Computed values

When PbReF6 (space group R-3m) is calculated with HSE06, the formation energy from the elements is -2.32 eV per atom. We ran MACE-MPA-0 (machine-learned potential) on cubic PuAl3 (remark: not the ground state) and found that its polycrystalline longitudinal sound velocity is 4.754 km s⁻¹, its polycrystalline transverse sound velocity is 2.960 km s⁻¹ and its θD from the mean sound velocity is 360.9 K. We ran LAK on Sb2S7 (space group P-1) ((001) biaxial strain, ε = -1%) and found that its theoretical band gap is 1.55 eV. When Fe4Co3Pt2 (space group Imm2) is calculated with PET-OMat-S (machine-learned potential), the compression modulus is 141 GPa. We ran DD-RSH-CAM on Ca2PbO4 (space group I4/mmm) and found that its theoretical band gap is 3.79 eV. When Ca2PbO4 (orthorhombic, Pbam) is measured, the band gap is 2.94 eV (powder). When YCo2As2 (space group I4/mmm) is calculated with r2SCAN, the cell volume per atom is 15.7 Å³/atom. We ran PBEsol on SrC6 (space group Pm-3m) (remark: doubtful) and found that its DOS near EF (about ±0.2 eV) is 0.473 states/eV per atom. When MgZn2O3 (space group P3m1) (-1.2% strain applied along the [11-20] axis) is calculated with PBEsol, the cell volume per atom is 11.8 Å³/atom. We ran HSE12 on ordered In0.8Ga0.2N (space group I-4m2) and found that its theoretical minimum direct band gap is 1.108 eV. Experimentally, In0.8Ga0.2N (alloy, P63mc) has a band gap of 0.98 eV (film, 10 K, photoluminescence). When KLiWO4 (space group I-4) is calculated with HSE06, the theoretical minimum direct band gap is 6.437 eV. When Sc2YAlN4 (space group P4mm) is calculated with HLE17, the electron band mass is 0.33 m_0. We ran r2SCAN+D4 on C5H4P2O3Se2 (space group P-1) (remark: doubtful) and found that its electron band mass is 3.08 m_0. We ran LDA on WV2S2Se4 (space group P3m1) (remark: doubtful: it includes the strain energy of another functional's geometry) and found that its formation energy from the elements is -0.81 eV per atom. When Nb6NiGa (space group Pm-3) is calculated with r2SCAN, the DOS near EF (about ±0.2 eV) is 1.366 states/eV per atom. We ran EAM (force field) on CoNiAg (space group P3m1) and found that its C44 is 37.22 GPa, its Poisson's ratio (Hill) is 0.357, its polycrystalline longitudinal sound velocity is 4.546 km s⁻¹, its polycrystalline transverse sound velocity is 2.144 km s⁻¹ and its θD from the mean sound velocity is 302.5 K. We ran BEEF-vdW on TlVF8 (space group Amm2) (-1% strain applied along the [001] axis) (remark: doubtful) and found that its hole eff. mass (directional harmonic avg.) is 0.947 m_0. We ran PBEsol on Ir8Ni3 (space group C2/m) and found that its cell volume per atom is 13.1 Å³/atom. When TiPt2Se3Te3 (space group P31m) (-1.2% biaxial strain in the (0001) plane) is calculated with r2SCAN+D3(BJ), the lattice constant a is 6.466 Å, the cell length c is 6.150 Å, the calculated density is 7.889 g/cc, the nearest-neighbor distance averaged over all atoms is 2.557 Å, the shortest bond length from Te to its first coordination sphere is 2.643 Å and the maximum first-shell Te–neighbour separation r_max is 2.833 Å. We ran PBEsol on URuGa (space group P-62m) (+2.25% strain applied along the [0001] axis) and found that its cell volume per atom is 17.5 Å³/atom. We ran HSE06 on Ru5Rh (space group C2/m) (+2.4% biaxial strain in the (001) plane) and found that its theoretical band gap is 0.00 eV. When Co2Pd3Ni4 (space group C2/m) is calculated with EAM (force field), the lowest optical phonon frequency at Γ (imaginary shown as negative) is 123.3 cm^-1. When H4MnBi3NS6 (space group R3) is calculated with PET-OMat-S (machine-learned potential) (remark: without LO-TO splitting), the ω_max(Γ) is 3228 cm^-1. When BaHfAs2O8 (space group C2/m) is calculated with HSE06, the cell volume per atom is 16.1 Å³/atom. We ran OFR2 on MgSc2SiSe6 (space group R-3) and found that its theoretical minimum direct band gap is 0.838 eV.